First-principles data

crystal & space group & system & theory & remark & result & expt. \\
\hline
Ag$_{2}$RhZr & I4/mmm & - & SevenNet-l3i5 (machine-learned potential) & - & elastic constant C44 46.60 GPa; Poisson's ratio (Hill average) 0.391; longitudinal speed of sound in a polycrystal 4.127 km/s; transverse speed of sound in a polycrystal 1.745 km/s; elastic Debye temperature 224.9 K & - \\
chromium tetraboride & Immm & -0.8% biaxial strain in the (001) plane & DFT-r2SCAN & - & density of states within about 0.2 eV of the Fermi level 0.089 states/eV per atom; energy relative to the unstrained cell 1.966 meV/atom; mean in-plane stress, positive in tension -5.524 GPa & - \\
GeSeTe & C2/m & - & rev-vdW-DF2 & - & bulk modulus 21 GPa & - \\
hexagonal zinc sulfide & - & +2% biaxial strain in the (10-10) plane, other dimensions held & DFT-PBEsol & - & energy relative to the unstrained cell 6.950 meV/atom; mean in-plane stress, positive in tension 3.412 GPa & - \\
WTiCrN$_{3}$ & P3m1 & - & TM & - & energy of formation -0.8 eV/atom & - \\
Sn$_{2}$SiGe$_{2}$ & R3m & - & GFN1-xTB (tight binding) & - & volume 27 Å³/atom & - \\
MoTiN & P4/nmm & - & DFT-PBEsol & - & volume 12 Å³/atom & - \\
AgPSnS$_{4}$ & Imma & - & DFT (LDA) & - & volume 20 Å³/atom & - \\
MgCd2SeTe2 & Cm & - & DFT-HSE06 & - & calculated band gap 1.9 eV & - \\
Be2ZnSSe2 & Cmc21 & - & DFT-PBEsol & - & energy of formation -0.8 eV/atom & - \\
Ga$_{6}$NbTi & P4/mmm & - & DFT-PBEsol & - & bulk modulus 126 GPa & - \\
AgScSe2 & R-3m & - & DFT-r2SCAN & without LO-TO splitting & top optical phonon 253 cm-1 & - \\
hafnium germanate & I4$_{1}$/a & - & r2SCAN+D3(BJ)-ATM & - & static permittivity 16 & - \\
AlBAs$_{2}$ & P$\bar{4}$m2 & -0.5% biaxial strain in the (001) plane & PET-OMAD-S+D3(BJ) (machine-learned potential) & - & energy relative to the unstrained cell 0.412 meV/atom; mean in-plane stress, positive in tension -0.753 GPa & - \\
Pb$_{3}$Mg$_{2}$S$_{5}$ & R$\bar{3}$m & -2% uniaxial strain along [1-100] & MACE-MPA-0 (machine-learned potential) & - & energy relative to the unstrained cell 1.622 meV/atom; uniaxial stress, positive in tension -1.120 GPa & - \\
AlVCdO$_{4}$ & Imma & - & CHGNet 0.3.0 (machine-learned potential) & - & bulk modulus 139 GPa & - \\
TiSiC2 & R3m & -1% uniaxial strain along [0001] & DFT-r2SCAN & - & calculated smallest direct gap 1.681 eV & - \\
rubidium niobate & R3m & - & DFT (LDA) & - & volume 13 Å³/atom & RbNbO3 (P-1): volume = 17.27 Å³/atom (diffraction) \\
InTi$_{3}$C & Cmmm & - & DFT-PBEsol & - & density of states within about 0.2 eV of the Fermi level 0.571 states/eV per atom & - \\
Cu$_{3}$AsS$_{4}$ & Pmn2$_{1}$ & +0.5% biaxial strain in the (100) plane & MACE-MPA-0 (machine-learned potential) & - & volume 19 Å³/atom & unstrained Cu3AsS4 (Pmn21): volume = 18.27 Å³/atom (diffraction) \\
ScPdSi & P-62m & - & MACE-MPA-0 (machine-learned potential) & - & shear modulus (Hill average) 66.27 GPa; Young's modulus (Hill average) 168.3 GPa; elastic constant C11 199.9 GPa; elastic constant C12 68.13 GPa; elastic constant C13 96.12 GPa; elastic constant C33 176.2 GPa & - \\
AgFr$_{2}$Cl$_{5}$ & P4/mmm & - & v2-sregTM & - & calculated band gap 0.0 eV & - \\
Na4H4TeS3 & P1 & - & DFT-r2SCAN & - & mean electron mass 0.32 m_e & - \\
RbCs$_{3}$Te$_{2}$ & P$\bar{4}$m2 & - & PBEsol+D3(BJ) & doubtful: it includes the strain energy of another functional's geometry & energy of formation -1.0 eV/atom & - \\
GaAlTe$_{3}$ & Cc & - & DFT-HSE06 & without LO-TO splitting & top optical phonon 343 cm-1 & - \\
Mn4GaAl & Cmmm & -2.4% biaxial strain in the (001) plane & DFT-HSE06 & - & density of states within about 0.2 eV of the Fermi level 0.574 states/eV per atom; energy relative to the unstrained cell 20.64 meV/atom; mean in-plane stress, positive in tension -12.84 GPa & - \\
AuV & P4/nmm & at 16 GPa & MACE-MPA-0 (machine-learned potential) & doubtful: it relaxed to a cell whose proportions differ from the given one's by over 8% & volume 14 Å³/atom & - \\
Mg2BN2Br & C2/c & - & DFT-PBEsol & - & energy of formation -1.2 eV/atom & - \\
Zn$_{5}$MoSc$_{2}$ & I4mm & - & DFT (LDA) & - & calculated band gap 0.0 eV & - \\
GaBAs2 & R3m & at 2.5 GPa & MACE-MPA-0 (machine-learned potential) & without LO-TO splitting & top optical phonon 395 cm-1 & - \\
Zn$_{4}$CdSSe$_{4}$ & R3m & - & Stillinger-Weber (force field) & without LO-TO splitting & top optical phonon 430 cm-1 & - \\
body-centered cubic molybdenum & - & -1% uniaxial strain along [110] & DFT-r2SCAN & - & density 10.24 g/cm³; mean distance to the nearest neighbour 2.711 Å; shortest distance from Mo to its first shell of neighbours 2.711 Å; longest distance from Mo to its first shell of neighbours 2.737 Å; mean transverse strain 0.310 % & unstrained Mo (bcc, Im-3m): density = 10.2 g/cm³ (298 K) \\